| compound | symmetry | functional | result | observed |
|---|---|---|---|---|
| terbium vanadate (TbVO₄) | I4₁/amd, no. 141 | LDA | elastic constant C33 350 GPa; elastic constant C44 46.8 GPa; elastic constant C66 15.6 GPa | C66 = 13.1 GPa |
| B2 RuGa | Pm-3m | SCAN | volume 13.3 Å³/atom | volume = 13.64 Å³/atom (diffraction) |